Simulation summary

NaLi<sub>3</sub>(NO<sub>3</sub>)<sub>4</sub> in R32, rhombohedral by DFT (r2SCAN) => calculated electronic band gap 3.4 eV
LuZrO<sub>3</sub>I in C2/m, monoclinic by hybrid DFT (HSE06) => calculated electronic band gap 4.1 eV
Ca<sub>2</sub>N (calcium subnitride) in R-3m, rhombohedral by DFT (r2SCAN) => calculated electronic band gap 0.0 eV
wulfenite (lead molybdenum oxide) by hybrid DFT (HSE06) => calculated electronic band gap 3.7 eV
Li<sub>2</sub>CeBr<sub>6</sub> in C2/m, monoclinic by hybrid DFT (HSE06) => calculated electronic band gap 2.2 eV
ScOI in C2/m by evGW0 => calculated electronic band gap 4.6 eV
BaIn2P in P4/nmm by DFT (r2SCAN) => calculated electronic band gap 0.0 eV
cubic caesium lead iodide by DFT (r2SCAN) => calculated electronic band gap 1.7 eV
CuIn5S8 in F-43m by hybrid DFT (HSE06) => calculated electronic band gap 1.1 eV; vs lab value: CuIn5S8 (alloy, Fd-3m): band gap 1.5 eV (optical gap)
RbPd<sub>2</sub>Se<sub>3</sub> in R-3m, rhombohedral by hybrid DFT (HSE06) => calculated electronic band gap 1.3 eV
SrBON in P2<sub>1</sub>/c, monoclinic by GW (G0W0@r2SCAN) => calculated electronic band gap 5.6 eV
Zr<sub>3</sub>TlC in Pm-3m, cubic by DFT (r2SCAN) => calculated electronic band gap 0.0 eV
BaO (baria) in P6<sub>3</sub>/mmc, hexagonal by hybrid DFT (HSE06) => calculated electronic band gap 3.7 eV; vs lab value: BaO (phase not stated): band gap 3.98 eV (2 K, direct, at X)
As8O13 in Pmn21 by hybrid DFT (HSE06) => calculated electronic band gap 5.3 eV
Ti<sub>2</sub>Au<sub>3</sub>Cd<sub>2</sub> in I4/mmm, tetragonal by r2SCAN+rVV10 => calculated electronic band gap 0.0 eV
spinel MgRh2O4 in Fd-3m by DD-r2SCANH with spin-orbit coupling => calculated electronic band gap 3.3 eV
ZnTe (zinc telluride) by hybrid DFT (HSE06) => calculated electronic band gap 2.3 eV; vs lab value: band gap 2.26 eV (298 K)
Rh<sub>2</sub>Ga<sub>9</sub> in Pc, monoclinic by DFT (r2SCAN) => calculated electronic band gap 0.0 eV; vs lab value: band gap 0 eV (Rh2Ga9 type, a metal, no gap)
anti-K2NiF4-type K<sub>4</sub>OBr<sub>2</sub> by hybrid DFT (HSE06) => calculated electronic band gap 2.2 eV
Sb2OSe2 in P21/m by vdW-DF-cx => calculated electronic band gap 0.0 eV
ThRu<sub>2</sub>B<sub>2</sub> in Fddd, orthorhombic by DFT (r2SCAN) => calculated electronic band gap 0.0 eV
K<sub>2</sub>NbO<sub>3</sub>Cl in Aem2, orthorhombic by DD-r2SCANH with spin-orbit coupling => calculated electronic band gap 4.7 eV
PbGe2S3 in Cmc21 by vdW-DF3-opt2 => calculated electronic band gap 0.6 eV
InSCl in Pmmn, orthorhombic by r2SCAN+rVV10 => calculated electronic band gap 2.1 eV
LiLa<sub>2</sub>O<sub>2</sub>(PO<sub>4</sub>) in P2/c, monoclinic by hybrid DFT (HSE06) => calculated electronic band gap 6.3 eV
K6BaP8O20 in P-1 by hybrid DFT (HSE06) => calculated electronic band gap 6.6 eV
GaBrF in P21/c by hybrid DFT (HSE06) => calculated electronic band gap 4.8 eV
ScHfTi<sub>2</sub>N<sub>4</sub> in P6<sub>3</sub>/mmc, hexagonal by DFT (r2SCAN) => calculated electronic band gap 0.0 eV
Na<sub>2</sub>ZnBr<sub>4</sub> in Pnma, orthorhombic by r2SCAN+rVV10 => calculated electronic band gap 4.4 eV
Cs3As5O9 in P31m by hybrid DFT (HSE06) => calculated electronic band gap 4.4 eV
BaSnF6 in R-3 by hybrid DFT (HSE06) => calculated electronic band gap 7.9 eV
ordered ScTe<sub>0.5</sub>Se<sub>0.5</sub> in P-6m2, hexagonal by optB86b-vdW => calculated electronic band gap 0.0 eV